Task: estimate the PBE+D3(BJ) result for NbMo₃S₈ in Imm2 ((010) biaxial strain, ε = +2.4%).
Answer: lattice constant a 3.268 Å, lattice constant b 23.70 Å, lattice constant c 5.664 Å, density 4.825 g/cm³, mean distance to the nearest neighbour 2.425 Å and shortest distance from Nb to its first shell of neighbours 2.451 Å

Q: What does DFT-PBEsol give for Co₃NiC₂ in Pm?
A: The lattice constant a is 4.292 Å, the lattice constant b is 2.842 Å, the lattice constant c is 4.375 Å, the density is 8.076 g/cm³, the mean distance to the nearest neighbour is 1.869 Å and the β of the conventional cell is 91.06 °.

As measured, VFe (Pm-3m) has a = 2.91 Å (diffraction).
Task: estimate the DFT-PBE result for VFe in Pm3̄m.
Answer: lattice constant a 2.879 Å, density 7.430 g/cm³ and mean distance to the nearest neighbour 2.493 Å

Q: What does DFT-r2SCAN give for Cd₅HgS₃Te₃ in P3m1 ((112̄0) biaxial strain, ε = +1%)?
A: The lattice constant a is 4.424 Å, the lattice constant c is 21.86 Å, the density is 5.626 g/cm³, the mean distance to the nearest neighbour is 2.632 Å, the shortest distance from S to its first shell of neighbours is 2.547 Å and the longest distance from S to its first shell of neighbours is 2.664 Å.

Task: estimate the DFT-PBEsol result for Ga₅AlN₆ in P3m1 ((0001) biaxial strain, ε = -1.2%).
Answer: lattice constant a 3.132 Å, lattice constant c 15.55 Å, density 5.777 g/cm³, mean distance to the nearest neighbour 1.918 Å, shortest distance from N to its first shell of neighbours 1.892 Å and longest distance from N to its first shell of neighbours 1.954 Å

Q: What does DFT-r2SCAN give for HfW₂TiO₈ in Pmmm?
A: The lattice constant a is 2.959 Å, the lattice constant b is 6.705 Å, the lattice constant c is 6.914 Å, the density is 8.739 g/cm³, the mean distance to the nearest neighbour is 2.003 Å and the shortest distance from O to its first shell of neighbours is 1.971 Å.

When NbS2Cl2 (C2/m) is measured, a = 6.278, b = 11.091, c = 6.693 Å (crystal structure determination, on the paper's own axes). When unstrained NbS2Cl2 (monoclinic, C2/m) is measured, the density is 3.45 g/cm³ (X-ray density).
Q: What does PBE+D3(BJ) give for NbS₂Cl₂ in C2/m (-2.4% strain applied along the [001] axis)?
A: The lattice constant a is 6.203 Å, the lattice constant b is 11.10 Å, the lattice constant c is 6.440 Å, the density is 3.629 g/cm³, the mean distance to the nearest neighbour is 2.323 Å and the shortest distance from Nb to its first shell of neighbours is 2.483 Å.

Task: estimate the rev-vdW-DF2 result for ScGe₂SbTe₅ in P3m1 ((0001) biaxial strain, ε = +0.5%).
Answer: lattice constant a 4.237 Å, lattice constant c 16.98 Å, density 5.977 g/cm³, mean distance to the nearest neighbour 2.934 Å, shortest distance from Ge to its first shell of neighbours 2.909 Å and longest distance from Ge to its first shell of neighbours 3.109 Å

Q: What does DFT-r2SCAN give for SrCaGaTaO₆ in I4̄?
A: The lattice constant a is 5.496 Å, the lattice constant c is 7.925 Å, the density is 6.580 g/cm³ and the mean distance to the nearest neighbour is 2.090 Å.

Q: What does DFT-PBEsol give for ZrPtSi2 in Pmn21 (-1.2% biaxial strain in the (001) plane)?
A: The lattice constant a is 4.016 Å, the lattice constant b is 5.679 Å, the lattice constant c is 5.359 Å, the density is 9.304 g/cm³, the mean distance to the nearest neighbour is 2.550 Å and the shortest distance from Si to its first shell of neighbours is 2.480 Å.

Task: estimate the DFT (LDA) result for TiTa₂NbC₄ in Cmmm ((001) biaxial strain, ε = +1.6%).
Answer: lattice constant a 6.307 Å, lattice constant b 8.923 Å, lattice constant c 3.076 Å, density 10.56 g/cm³, mean distance to the nearest neighbour 2.197 Å and shortest distance from Ti to its first shell of neighbours 2.181 Å

Task: estimate the PBE+D3(BJ) result for ScInCS in P3m1.
Answer: lattice constant a 3.836 Å, lattice constant c 6.420 Å, density 4.138 g/cm³ and mean distance to the nearest neighbour 2.213 Å

Task: estimate the DFT-PBEsol result for RuAg in Cmmm.
Answer: lattice constant a 2.756 Å, lattice constant b 4.566 Å, lattice constant c 4.814 Å, density 11.46 g/cm³ and mean distance to the nearest neighbour 2.667 Å

Q: What does DFT-PBE give for BaAg₂TiTe₄ in Cmm2 (at 4 GPa)?
A: The lattice constant a is 7.835 Å, the lattice constant b is 10.16 Å, the lattice constant c is 5.907 Å, the density is 6.437 g/cm³, the mean distance to the nearest neighbour is 2.737 Å and the mean distance from the Ti site to its 4 nearest neighbours is 2.582 Å.

In experiments on Nb3Sn (Pm-3n), a = 5.289 Å (beta-W type, polycrystal, X-ray diffraction) and the density is 8.92 g/cm³.
Task: estimate the DFT-r2SCAN result for A15 niobium-three-tin in Pm3̄n.
Answer: lattice constant a 5.304 Å, density 8.848 g/cm³ and mean distance to the nearest neighbour 2.730 Å

Task: estimate the DFT-PBEsol result for Y₂ScInN₄ in P2/m ((010) biaxial strain, ε = -1.5%).
Answer: lattice constant a 5.658 Å, lattice constant b 3.375 Å, lattice constant c 5.731 Å, density 6.375 g/cm³, mean distance to the nearest neighbour 2.310 Å and shortest distance from In to its first shell of neighbours 2.340 Å